DFT results

DFT (r2SCAN) predicts that triclinic Cs4Mo3O10(OH)2 [No. 1] has a heat of formation of -2.07 eV/atom.
DFT (r2SCAN) gives monoclinic ScOF [P21/c] a net spin moment of 0.00 μB/atom.
hybrid DFT (HSE06) gives monoclinic ZnIn2S4 (zinc thioindate) [No. 11] a calculated electronic band gap of 2.48 eV. Experimentally, ZnIn2S4 (hexagonal, P63mc) has an optical gap of 2.44 eV (powder, hydrothermal flower-like particles about 1 um across, approximate value, UV-vis diffuse reflectance).
DFT (r2SCAN) predicts that cubic Ca6GaSbO2 [No. 225] has a crystallographic density Dx of 3.54 g/cm3, a signed distance to the hull of all other phases (positive above) of -7 meV per atom, a crystal binding energy relative to isolated atoms of 4.11 eV/atom and a Fermi-level density of states of 0.02 per eV per atom.
DFT (PBE) predicts that a surface of H3CO–Si–CH2–Si(O)–NH2 dimers subjected to a strain of +2% has a steric and strain contribution to the energy of 0.95 eV per dimer.
DFT (PBE) predicts that B2 TiOs [No. 221] has a heat of formation of -0.70 eV/atom.
hybrid DFT (HSE06) gives rhombohedral BaPb(BO3)2 [No. 148] a calculated min. direct gap of 4.17 eV.
HSE06+D3 predicts that Nb2WO6(SeO3)2 [C2] has a calculated electronic band gap of 4.69 eV.
DFT (r2SCAN) predicts that vacancy-ordered double perovskite Cs2SnBr6 [Fm-3m] has an electron band mass of 0.39 m_e.
r2SCAN+rVV10 predicts that trigonal BaPdBiH [No. 156] has a heat of formation of -0.63 eV/atom.
r2SCAN+rVV10 gives trigonal Pd3Pb4 [No. 164] a crystallographic density Dx of 11.68 g/cm3, a crystal binding energy relative to isolated atoms of 3.87 eV/atom and a Fermi-level density of states of 0.387 per eV per atom.
DFT (PBEsol) gives a 8 µm thick 3C-GaN layer doped at 2 × 10¹⁵ cm⁻³ an energy above the parent binary compounds of 6.5 meV per atom.
DFT (PBEsol) predicts that SrAl6 [P42/mnm] has a net spin moment of 0.00 μB/atom.
DFT (r2SCAN) predicts that CdCl2-type cadmium dibromide has an ion-clamped dielectric constant (r²SCAN) of 3.83.
PET-MAD (on structures that it relaxed, not DFT) gives orthorhombic HfTiNi2P2(120) surface [No. 31] a NH3 dissociation barrier starting from the gas-phase molecule, with energies and relaxed structures from a machine-learned interatomic potential of 0.00 eV and a dissociation barrier of adsorbed NH3 (MLIP, on MLIP-relaxed structures) of 1.04 eV.
DFT (r2SCAN) predicts that rhombohedral Mg3Ti2O5(10-11) surface [No. 166] (remark: may be polar) has a surface energy per unit area of 1.69 J/m2.
DFT (r2SCAN) predicts that cubic KNaMg2H6 [No. 225] has a crystallographic density Dx of 1.63 g/cm3 and a crystal binding energy relative to isolated atoms of 2.26 eV/atom.
DFT (r2SCAN) predicts that FeB-type YNi(001) surface (no spin) has a vacuum work function of 3.01 eV.
DFT (r2SCAN) gives TlMo6S8 [R-3] a volume per atom of 19.7 Å3/atom.
r2SCAN+rVV10 gives YHCl [R-3m] a heat of formation of -1.70 eV/atom.
DFT (r2SCAN) predicts that Tm3Co11B4 [P6/mmm] (remark: 4f moments left out; the magnetic order is undecided) has a maximum local magnetic moment of 1.95 μ_B, a magnetization of 0.59 T, a Fermi-level spin polarization magnitude of 54 % and an energetic preference for ferromagnetism over the lowest-lying alternative ordering of 2 meV per magnetic atom. Experiment gives Tm3Co11B4 (phase not stated) a saturation moment per atom of 0.479 μB (4.2 K, at 4 T).
DFT (r2SCAN) gives orthorhombic NdPtSn [No. 62] (remark: 4f moments left out) a net spin moment of 0.00 μB/atom.
DFT (r2SCAN) predicts that trigonal ZrCu3As2 [No. 164] has a heat of formation of -0.29 eV/atom.
DFT (r2SCAN) predicts that orthorhombic LiBaPt(100) surface [No. 62] has a vacuum work function of 2.21 eV.
DFT (r2SCAN) predicts that Zr3AlC2 MAX phase has a net spin moment of 0.00 μB/atom.
r2SCAN+rVV10 predicts that tetragonal K2SnBr6 (potassium hexabromostannate(IV)) [No. 128] has a heat of formation of -1.36 eV/atom. In the lab, K2SnBr6 (P21/c) shows a formation enthalpy of -1214 kJ/mol (at 298 K, by solution calorimetry).
vdW-DF-cx predicts that monoclinic YCBr [No. 12] has a volume per atom of 21.1 Å3/atom.
DFT (r2SCAN) predicts that Rb3W2Co4As6 [I4/mmm] (no spin) has a heat of formation of -0.32 eV/atom.
DFT (r2SCAN) predicts that LaNiSb2 [P4/nmm] has a net spin moment of 0.00 μB/atom.
r2SCAN+rVV10 gives trigonal Sr2Bi2S5(0001) surface [No. 164] a surface energy per unit area of 0.13 J/m2.
r2SCAN+rVV10 predicts that rhombohedral Pd2Pt7Te8 [No. 160] has a volume per atom of 22.4 Å3/atom.
DFT (r2SCAN) predicts that HfIrGa [P-62m] (remark: the magnetic order is undecided) has a maximum local magnetic moment of 0.18 μ_B, a magnetization of 0.02 T, a Fermi-level spin polarization magnitude of 47 % and an energetic preference for ferromagnetism over the lowest-lying alternative ordering of 2 meV per magnetic atom.